When tetragonal Nb5Se2 in I4/mmm, No. 139 is calculated with r²SCAN+D4, the mean atomic volume is 19.0 Å^3/atom. We ran HSE on In4AlAs3Se3 in Pmm2 and found that its mean atomic volume is 28.3 Å^3/atom. When triclinic TiNbSbO6 in P-1, No. 2 is calculated with HSE, the mean atomic volume is 12.3 Å^3/atom. We ran r²SCAN on orthorhombic K2Na2NbW3O12 in Pmm2, No. 25 and found that its mean atomic volume is 12.0 Å^3/atom. When Zn2SiO4-I is calculated with r²SCANh, the mean atomic volume is 12.3 Å^3/atom. Experiment gives it a volume of 12.46 Å³/atom (diffraction). We ran r²SCAN+rVV10 on rhombohedral Pb2Sn2P3 in R-3m, No. 166 and found that its mean atomic volume is 24.2 Å^3/atom. We ran r²SCAN on monoclinic Zr36Ga12O12N in Pm, No. 6 (treated as non-magnetic) and found that its mean atomic volume is 16.8 Å^3/atom. We ran r²SCAN on tetragonal Mg2PbSnP4 in I-4, No. 82 and found that its mean atomic volume is 25.7 Å^3/atom. We ran r²SCAN+rVV10 on rhombohedral NaZr4Se8 in R-3m, No. 166 and found that its mean atomic volume is 26.2 Å^3/atom. We ran r²SCAN on CuBSeS in I212121 and found that its mean atomic volume is 15.4 Å^3/atom. When CaSc5Pd6 in P4/mmm is calculated with r²SCAN, the mean atomic volume is 18.5 Å^3/atom. When monoclinic KLaSiSe4 in P21, No. 4 is calculated with r²SCAN+rVV10, the mean atomic volume is 28.8 Å^3/atom. We ran r²SCAN0 on triclinic Y8BiSc7O24 in P-1, No. 2 and found that its mean atomic volume is 12.5 Å^3/atom. When rhombohedral NaMg4P3 in R-3m, No. 166 is calculated with r²SCAN, the mean atomic volume is 21.3 Å^3/atom. When monoclinic AgMnBr4 in P21/c, No. 14 is calculated with r²SCAN+rVV10, the mean atomic volume is 26.7 Å^3/atom. We ran r²SCAN on monoclinic Hf2Ni4Cu3 in C2/m, No. 12 and found that its mean atomic volume is 12.9 Å^3/atom.